## ordered AlAs0.75Sb0.25 (I-42m), Bi_Sb, 1 in 4
HSE results
calculated widest gap near the Fermi level: 1.700 eV
calculated gap between filled and empty levels: 1.700 eV

## In2Al4As3Sb3 (P3m1), P_As (site 1 of 3), 1 in 9
HSE results
calculated widest gap near the Fermi level: 0.396 eV
calculated gap between filled and empty levels: 0.396 eV

## Ca2VO3 (Immm), N_O (site 1 of 2), 1 in 24
GGA-PBEsol results
remark: doubtful
calculated widest gap near the Fermi level: 0.775 eV

## alpha-quartz SiO2 (P3221), Na substituting for Si, 5.56% Na
HSE results
remark: doubtful: the cell's symmetry or starting geometry may have kept it from a lower structure
calculated widest gap near the Fermi level: 4.464 eV
calculated gap between filled and empty levels: 0.313 eV
net spin moment of the cell: 3 μB
largest spin moment on one atom: 0.666 μB
measured: undoped SiO2 (quartz, P3121): band gap = 9.0 eV (approximate)

## ordered Mg0.4Cd0.2Zn0.4O (R-3m), neutral Cd_Mg, 40-atom cell
HSEsol results
calculated widest gap near the Fermi level: 2.593 eV
calculated gap between filled and empty levels: 2.593 eV

## silver aluminum disulfide (P3m1), Sb_Ag, 1 in 9
DD-r²SCANH results
remark: doubtful
calculated widest gap near the Fermi level: 1.030 eV
measured: undoped AgAlS2 (chalcopyrite, I-42d): band gap = 3.13 eV

## Zn2Ti3O8 (C2/m), neutral V_Ti (site 1 of 2), 26-atom cell
HSE results
remark: doubtful: the cell, or its vacuum, may be too small for this result
calculated widest gap near the Fermi level: 1.514 eV
calculated gap between filled and empty levels: 1.079 eV

## Zn3Si3WO12 (R3), B substituting for Si, 1 in 6
DD-PBE0 results
calculated widest gap near the Fermi level: 5.099 eV
calculated gap between filled and empty levels: 5.099 eV
net spin moment of the cell: 1 μB
largest spin moment on one atom: 0.609 μB

## Cd2OS (Pnma), Hg_Cd (4-fold site), 1 in 16
HSE results
calculated widest gap near the Fermi level: 1.062 eV
calculated gap between filled and empty levels: 1.062 eV

## Mg2SnSiN4 (I-4), Al substituting for Si, under -1.5% of biaxial strain in the (001) plane, 1 in 4
LDA results
calculated widest gap near the Fermi level: 2.346 eV
calculated gap between filled and empty levels: 0.000 eV

## Na2NiPbO4 (P2/m), F_O (next to 3 Na, 2 Ni and 1 Pb), 12.5% F
LDA+U results
remark: doubtful: the moment doesn't fit the electron count, so bands are partly filled on this k-mesh
calculated widest gap near the Fermi level: 0.468 eV
calculated gap between filled and empty levels: 0.000 eV

## hexagonal lanthanum(III) bromide, Se_Br, 1 in 18
GW (G0W0@r²SCAN) results
calculated widest gap near the Fermi level: 2.983 eV
calculated gap between filled and empty levels: 2.175 eV
measured: undoped LaBr3 (P63/m): optical gap = 5.4 eV (10 K, synchrotron luminescence excitation spectra)